First-principles data

crystal, symmetry, system, measured, functional, remark, result
MoGeO2, R-3m, -1% uniaxial strain along [11-20], -, HSE12s, -, min. optical phonon freq. at Γ (imag. as negative) 85.61 cm^-1
Ag3TaS2Te2, C2, -, -, mBEEF, -, atomic volume 27.9 Å³/atom
Mg2V2O7, C2/m, -, -, optB86b-vdW+U, -, calculated band gap 2.54 eV
Sn2Si7C, "R3m, #160", ε_biax = +1.5% in the (0001) plane, -, r2SCAN, -, min. optical phonon freq. at Γ (imag. as negative) 53.63 cm^-1
MgTiF6, Fm-3m, -, -, PBEsol, -, formation energy per atom -3.51 eV per atom
Ba4SeS2Te, Pmmm, +1.5% uniaxial strain along [001], -, N12, -, atomic volume 35.9 Å³/atom
LiScTe2, P-3m1, -, -, r²SCAN+D3(BJ)-ATM, -, static k value 20.1
CaSn2Te3, "Immm, #71", -, -, r2SCAN, -, atomic volume 32.7 Å³/atom
AgInTe2, "I-42m, #121", -, "AgInTe2 (I-42d): formation enthalpy = -115 kJ/mol (at 298 K, by electromotive force measurements)", PET-MAD-S 1.6+D3(BJ) (machine-learned potential), -, formation energy per atom -0.27 eV per atom
MgHfCu2, "P4/mmm, #123", -, -, WC, -, density of states within about 0.2 eV of the Fermi energy 0.664 states/eV per atom; avg. Fermi velocity vF 4.404 10⁵ m/s
BaPbF6, "R-3, #148", +4.5% [1-100]/[0001] shear strain, -, PBEsol, -, min. optical phonon freq. at Γ (imag. as negative) 76.76 cm^-1; mean high-frequency relative permittivity 2.781; zero-frequency electronic refractive index (directional average) 1.667
Li2PbGeS3Se, "Cm, #8", ε_biax = -1% in the (010) plane, -, PBEsol, -, min. optical phonon freq. at Γ (imag. as negative) 28.34 cm^-1; mean high-frequency relative permittivity 8.448; zero-frequency electronic refractive index (directional average) 2.907
Mg2Rh4AlSi, "P4/mmm, #123", -, -, r2SCAN, -, calculated band gap 0.00 eV
B20 RuGe, -, ε_biax = +1.5% in the (111) plane, -, PET-OMat-S (machine-learned potential), -, "directionally averaged lattice thermal conductivity κL at 300 K 4.252 W m-1 K-1; κ_lat ⊥ c at 300 K 4.187 W m-1 K-1; κL,c(300 K) 4.382 W m-1 K-1; isotopically pure lattice thermal conductivity κ_pure at 300 K, averaged over x, y and z 4.325 W m-1 K-1"
YTi2N3, "P-3m1, #164", -, -, rev-vdW-DF2, -, atomic volume 10.9 Å³/atom
TiSe, P63/mmc, "+1% uniaxial strain along [0001], other dimensions held", -, HSE06, -, min. optical phonon freq. at Γ (imag. as negative) 174.1 cm^-1
Ta3Nb3Mo2WMn3, "Imm2, #44", -, -, HSE06, -, calculated band gap 0.00 eV
Ti4ZnC2P, "P-6m2, #187", -, -, MACE-MPA-0 (machine-learned potential), without LO-TO splitting, ω_max(Γ) 512 cm^-1
Ti3RuCd2, "P4/mmm, #123", -, -, PBEsol, -, formation energy per atom -0.22 eV per atom
V2Al3Zn3, "C222, #21", -, -, PBEsol, -, atomic volume 14.1 Å³/atom
ZrMoN2, "P312, #149", -, -, PBEsol, -, formation energy per atom -1.07 eV per atom
CaPb3Se4, "Cmmm, #65", -, -, HSE06, -, calculated smallest direct gap 1.050 eV
TiTaB2, "Amm2, #38", -, -, HSE06, -, formation energy per atom -0.97 eV per atom
Ga2S2Te, "I4_1md, #109", -, -, PBEsol, -, calculated smallest direct gap 2.107 eV